Computed values

| compound | symmetry | case | functional | remark | magnetic moment per atom [μ_B/atom] | expt. |
|---|---|---|---|---|---|---|
| oxygen | P4_2/mnm | at 1.5 GPa | HISS | - | 1.00 | - |
| MnCo4Ga3 | R-3m | -1.2% (0001) biaxial strain | HSE06 | doubtful: the run may have ended in a false, metastable or unconverged electronic or spin state | 1.30 | - |
| SrNiMnZn | R3m | - | PBEsol | - | 0.84 | - |
| L12 CrPd3 | - | +4.5% [110]/[001] shear strain | mBEEF | not the ground state | 0.81 | - |
| Er3InN | Pm-3m | - | PBEsol | - | 1.58 | - |
| CaVO3 | Cmcm | - | r²SCAN | - | 0.20 | - |
| TiAuZn | P4mm | - | SOGGA | - | 0.07 | - |
| CoSn2I6 | C2/m | using the CoPb2I6 cell parameters | SCAN+rVV10 | - | 0.33 | - |
| Sr2CoZnO2Se2 | P3m1 | - | PBEsol | not the ground state; doubtful: the cells may be in different spin or electronic states, so their differences needn't come from the stated change | 0.37 | - |
| Ca4Fe | Pm-3m | - | HISS | doubtful: the run may have ended in a false, metastable or unconverged electronic or spin state | 0.39 | - |
| Fe2CoGe | P4/mmm | -0.5% (100) biaxial strain | HISS | - | 2.01 | unstrained Fe2CoGe (F-43m): saturation moment per atom 1.35 μB (polycrystal, 5 K, SQUID magnetometry at 5 T) |
| Mn5Al2 | R-3m | - | r²SCAN | - | 1.81 | - |
| spinel MgV2O4 | Fd-3m | uniaxial [001] strain of +0.8% | LDA | not the ground state | 0.55 | - |
| InFeF6 | P-1 | - | r²SCAN | - | 0.00 | - |
| CoAuCu | P3m1 | +3% (11-20) biaxial strain | HISS | - | 0.67 | - |
| InPbCrF6 | P3 | - | TM | - | 0.33 | - |